hollandite-type KV4O8: theory against experiment

Volume
- expt.: 11.13 Å³/atom (diffraction)
- calculated, r²SCAN: 11.06 Å³/atom
- calculated, HSE06: 11.16 Å³/atom